First-principles data

Compound  Symmetry  Case  Functional  Remark  Result  measured
LaAgSeTe  R3m  -  r2SCAN+D3(BJ)  doubtful: the cell's symmetry or starting geometry may have kept it from a lower structure  electron band mass 0.64 m_e  -
Bi3Te2Se  P3m1  -  PET-OMat-S+D3(BJ) (machine-learned potential)  -  atomic volume 32 Å^3/atom  -
Au₂CuSn₃  C2/m  -  DFT-PBEsol  -  atomic volume 21 Å^3/atom  -
Al₃PAs₂  I-4m2  uniaxially strained by -1.5% along [100]  PET-OMat-S (machine-learned potential)  -  total energy per atom referenced to zero strain 1.768 meV/atom; uniaxial stress (tension positive) -1.694 GPa  -
GaBP2  P3m1  -  SCAN  -  formation enthalpy -0.2 eV atom⁻¹  -
pyrochlore Nd₂Ir₂O₇  -  (001)-plane biaxial strain: +3%  DFT-PBE  -  density ρ 8.975 g/cm³; mean nearest-neighbour distance 2.110 Å; shortest Nd–neighbor distance in the first coordination shell 2.278 Å; longest Nd–X distance (X = first-shell neighbor) 2.577 Å; relative change in the (001) interplanar spacing -2.925 %  -
CuAu-ordered GaP₀.₅As₀.₅  P-4m2  ε_biax = -3% in the (001) plane, all other strains zero  DFT-PBEsol  -  mean nearest-neighbour distance 2.339 Å; shortest As–neighbor distance in the first coordination shell 2.385 Å; longest As–X distance (X = first-shell neighbor) 2.385 Å  -
wurtzite CdS  P63mc  -  DFT-PBEsol  -  lowest ω_opt(Γ) (< 0 if imaginary) 44.13 cm⁻¹  -
L21 Ni₂MgSn  -  -  MACE-MPA-0 (machine-learned potential)  -  formation enthalpy -0.3 eV atom⁻¹  -
RuCoNiSi₆  P3m1  (0001)-plane biaxial strain: +3%  DFT-PBEsol  -  relative change in the (0001) interplanar spacing -2.343 %  -
Pb₂SbPO₆  Fm-3m  -  DFT-r2SCAN  -  computed direct gap E_g,dir 2.290 eV  -
HgCd3S3Se  P3m1  on the lattice of HgZn3S3Se  DFT-PBEsol  -  computed direct gap E_g,dir 0.227 eV  -
ordered Sn₀.₂₅Si₀.₇₅  P3m1  constrained to the GeSi₃ lattice  GFN1-xTB (tight binding)  -  lowest ω_opt(Γ) (< 0 if imaginary) 18.54 cm⁻¹  -
NbMoN₂  Imm2  (001)-plane biaxial strain: +3%  DFT (LDA)  -  N(E) within ~0.2 eV of E_F 0.380 states/eV per atom  -
HfTi3Si2Ge2  Pmm2  -  PET-OMAD-S (machine-learned potential)  -  formation enthalpy -0.5 eV atom⁻¹  -
Ti3C2Si  P63/mmc  -  PET-OMat-S (machine-learned potential)  -  atomic volume 12 Å^3/atom  volume 11.96 Å³/atom (diffraction)